Simulation summary

Crystal; Space group; Case; Theory; Remark; Result; experimental value
Al₄CoIr; Cmmm; -; DFT (PBEsol); -; maximum distance from Ir to its first-shell neighbors 2.709 angstrom; -
ferroelectric orthorhombic hafnium dioxide; -; -; DFT (PBEsol); -; calculated direct band gap 4.632 eV; HfO2 (monoclinic, P21/c): smallest direct gap 5.61 eV (powder, 300 K, diffuse reflectance)
α-quartz-type carbon dioxide; -; at 10 GPa; GW (G0W0 from PBEsol); -; calculated direct band gap 9.569 eV; -
NbZrHf₂N₄; P3m1; at 5 GPa; DFT (PBEsol); -; "unit-cell edge length a 3.051 angstrom; length of lattice vector c 11.34 angstrom; crystallographic density Dx 10.84 g/cm3; average nearest-neighbor distance 2.242 angstrom; mean distance d_avg of the 6 nearest atoms from the Nb site 2.250 angstrom"; -
GaLiC; P6₃/mmc; -; DFT (PBEsol); -; electron band mass 0.27 mₑ; -
Mg₂SnO₄ (magnesium orthostannate); Pbam; -; DFT (PBE); -; incompressibility 131 GPa; -
Ga₃Ru; P4₂/mnm; -; DFT (PBEsol); -; calculated direct band gap 0.721 eV; -
Al₅Ta₃; Pmmm; under biaxial strain of +2.4% in the (010) plane; MACE-MPA-0 (machine-learned potential); -; "strain energy per atom 11.33 meV atom⁻¹; ⟨σ∥⟩ (tension positive) 4.417 GPa"; -
Mn₂BiScO₆; R3; uniaxial [0001] strain of +3.6%; DFT (PBEsol); -; "highest spin magnetic moment among all atomic sites 4.038 Bohr magnetons; strain energy per atom 5.199 meV atom⁻¹; uniaxial stress (tension positive) 4.369 GPa"; -
Mn4SeTe3; P4mm; -1% biaxial strain in the (001) plane; DFT (PBE); -; calculated VBM–CBM gap 0.37 eV; -
GeSi5N8; Pm; +1.5% biaxial strain in the (001) plane, other dimensions held; DFT (PBE); -; "orientationally averaged effective hole mass (harmonic average) 1.097 mₑ; ⟨σ∥⟩ (tension positive) 7.561 GPa"; -
CrScH₂; Pmmm; uniaxial [001] strain of +2%; DFT (PBEsol); -; volume 10.1 Å3/atom; -
AlCuAg; P3m1; uniaxial [0001] strain of +2.4%; EAM (force field); -; volume 15.5 Å3/atom; -
Hf₂LaKO₆; Fm-3m; in the unit cell of KLaTi₂O₆; AM05; -; calculated direct band gap 3.312 eV; -
HfPbNP; -; ultrathin sheet, in-plane εxx = εyy = +1.5%; DFT (PBE); doubtful; E_vac − EF 4.49 eV; -
Mg3ZnO4; R-3m; -; rigid-ion Morse (force field); -; incompressibility 173 GPa; -
B4NPSb2; R3m; -; DFT (PBE); -; DOS within ~0.2 eV of EF 0.097 states/eV per atom; -
orthorhombic CaCl2; Pnnm; -; vdW-DF-C09; without LO-TO splitting; maximum zone-center phonon frequency (no LO-TO splitting) 250 1/cm; -
SnIn₂Cd₃O₈; Cm; under biaxial strain of +1.6% in the (010) plane; DFT (PBEsol); -; "strain energy per atom 2.699 meV atom⁻¹; ⟨σ∥⟩ (tension positive) 2.025 GPa"; -
SnGeSe2; -; sheet; PBE0@PBE; doubtful; E_vac − E_CBM 2.80 eV; -
Ga4Al4N7As; Pm; at 4.5 GPa; PET-OMat-S (machine-learned potential); -; volume 12.1 Å3/atom; -
CuAl; P-6m2; uniaxial [1-100] strain of +1%; DFT-LDA; -; "DOS within ~0.2 eV of EF 0.228 states/eV per atom; average vF 8.226 10⁵ m/s; strain energy per atom 0.451 meV atom⁻¹"; -
γ-cuprous bromide; F-43m; -; HSE06 hybrid DFT; -; calculated VBM–CBM gap 2.13 eV; band gap 3.05 eV (zinc blende, 298 K)
InLiCs₂Cl₆; R-3m; under biaxial strain of -1.6% in the (0001) plane; PET-OMAD-S+D3(BJ) (machine-learned potential); -; "strain energy per atom 2.194 meV atom⁻¹; ⟨σ∥⟩ (tension positive) -0.890 GPa"; -